C4H14Cl2N2OV (C2/c): theory against experiment

Volume. Calculations give 9.7 Å³/atom with r2SCAN+rVV10. Measurements give 10.23 Å³/atom (180 K, diffraction).